{"formula": "ordered Ga₀.₅Al₀.₅As₀.₈₇₅Sb₀.₁₂₅", "sg": "Pm, #6", "case": "ε_[001] = -1%, uniaxial", "xc": "GFN1-xTB (tight binding)", "V/N [Å3/atom]": 23.3}
{"formula": "MgCd2ZnSe4", "sg": "Pm", "xc": "PET-OMat-S (machine-learned potential)", "V/N [Å3/atom]": 27.5}
{"formula": "FeCoPd", "sg": "P3m1, #156", "case": "ε_[0001] = -2%, uniaxial", "xc": "MACE-MPA-0 (machine-learned potential)", "V/N [Å3/atom]": 13.0}
{"formula": "tetragonal rutile tin(IV) oxide", "expt.": "volume 11.97 Å³/atom (diffraction)", "xc": "r2SCAN meta-GGA", "V/N [Å3/atom]": 12.1}
{"formula": "Fe₃N₄", "sg": "Fd3̄m, #227", "xc": "DFT (PBEsol)", "V/N [Å3/atom]": 8.6}
{"formula": "Li₂VNbO₆", "sg": "R3, #146", "xc": "DFT (PBE)", "V/N [Å3/atom]": 10.3}
{"formula": "AlNbAs₂Br₂", "sg": "P2/m, #10", "xc": "PBE+D3(BJ)", "V/N [Å3/atom]": 22.0}
{"formula": "rock-salt hafnium(III) nitride", "case": "ε_[001] = -3%, uniaxial", "expt.": "unstrained HfN (Fm-3m): volume 11.53 Å³/atom (diffraction)", "xc": "LAK", "V/N [Å3/atom]": 11.5}
{"formula": "ordered Cd₀.₅Hg₀.₅Te", "sg": "Pmc2₁, #26", "case": "ε_[100] = +1.2%, uniaxial", "xc": "Stillinger-Weber (force field)", "V/N [Å3/atom]": 34.0}
{"formula": "marcasite-type ruthenium diantimonide", "sg": "Pnnm, #58", "case": "-1.5% (100) biaxial strain", "expt.": "unstrained RuSb2 (Pnnm): volume 21.05 Å³/atom (diffraction)", "xc": "PET-OMat-S (machine-learned potential)", "V/N [Å3/atom]": 21.4}
{"formula": "BC8 elemental tin", "case": "ε_[001] = -2%, uniaxial", "expt.": "unstrained Sn (I41/amd): volume 27.05 Å³/atom (diffraction)", "xc": "PET-MAD-S 1.6 (machine-learned potential)", "V/N [Å3/atom]": 31.9}
{"formula": "AgAuCd₂Bi₂", "sg": "R3m, #160", "xc": "PET-OMat-S (machine-learned potential)", "V/N [Å3/atom]": 26.4}